| Compound | Symmetry | System | Functional | Remark | Result | experiment |
|---|---|---|---|---|---|---|
| In3Ga2P3Sb2 | Cm | - | r2SCAN+D4 | - | calculated smallest direct gap 0.360 eV | - |
| BiTe2Br4 | P-1 | two-dimensional structure, 2-layer slab | LDA | - | ionization energy 6.8 eV | - |
| La2GaAl5 | Amm2 | - | PET-MAD-S 1.6 (machine-learned potential) | - | bulk modulus 57 GPa | - |
| HgZnTe2 | I-42d | - | r2SCAN+rVV10 | - | volume 31 Å³/atom | - |
| LiH2N | C2/c | - | HSE06+D3 | - | lattice constant a 3.392 Å; lattice constant c 3.707 Å; density 1.190 g/cm³; mean distance to the nearest neighbour 1.278 Å; β of the conventional cell 97.26 °; mean spacing of the layers 5.137 Å | LiH2N (I-4): density = 1.178 g/cm³ (290.65 K) |
| AlVO4 | Cmcm | - | PBEsol | - | static permittivity 9 | - |
| TeO3 | - | chlorine-for-oxygen substitution in a sheet, 1 out of 24 | r2SCAN | - | lattice constant a 5.266 Å; height between the outermost atoms 2.934 Å; mean distance from the doped site to its 2 nearest neighbours 2.588 Å; change in area per atom 3.160 % | - |
| wolframite-type MgMoO4 | - | lead-for-magnesium substitution, 1 out of 4 | HSE06 | - | calculated widest gap near the Fermi level 2.739 eV; calculated gap between filled and empty levels 2.739 eV | undoped MgMoO4 (C2/m): band gap = 4.97 eV (single crystal, optical absorption edge) |
| Al2Si2O7 | C2/m | (010)-oriented surface, 12.2 Å slab | HSE06 | - | electron affinity 2.3 eV | - |
| Sc8RuCu2 | C2/m | (110)-oriented surface, 8.9 Å slab | rev-vdW-DF2 | - | density of states within about 0.2 eV of the Fermi level 1.247 states/eV per atom | - |
| HfTiC2 | Pmmn | (100)-oriented surface, 9.5 Å slab | r2SCAN | - | density of states within about 0.2 eV of the Fermi level 0.295 states/eV per atom | - |
| Ti4Co3IrAs4 | P-43m | - | PBEsol | - | energy of formation -0.9 eV/atom | - |
| Ge5S2Se2Te | Cm | (010)-oriented surface, 7.8 Å slab | PBEsol | - | surface energy 0.3 J/m2 | - |
| CaMg6In4 | P-6m2 | neutral vacant indium site (6-fold site), supercell size: 33 atoms | r2SCAN | - | mean outward shift of the defect site's first shell of neighbours -0.092 Å; largest shift of a host atom 0.282 Å | - |
| TiTaNiAl5 | P4/mmm | - | HSE06 | - | density of states within about 0.4 eV of the Fermi level 0.421 states/eV per atom; spin polarisation near the Fermi level -19.39 %; largest spin moment on one atom 1.107 μB | - |
| V3Fe3Al2 | R3m | neutral vacant iron site (site 3 of 3), supercell size: 32 atoms | r2SCAN | doubtful: a label or description may not fit the structure that was computed | mean outward shift of the defect site's first shell of neighbours -0.001 Å | - |